Calculated properties

rhombohedral perovskite NbKO₃, biaxially strained by -2% in the (0001) plane | PBEsol | volume 12.5 A^3/atom [observed: unstrained NbKO3 (P4mm): volume 12.98 Å³/atom (diffraction)]
SnCdF₆ [Fm3̄m, No. 225] | LDA | volume 17.4 A^3/atom [observed: SnCdF6 (R-3): volume 15.06 Å³/atom (diffraction)]
ScZrZn2 [Fm-3m] | revTPSS | volume 17.6 A^3/atom
CsCuS [Cmcm] | MS-PBEl | volume 39.7 A^3/atom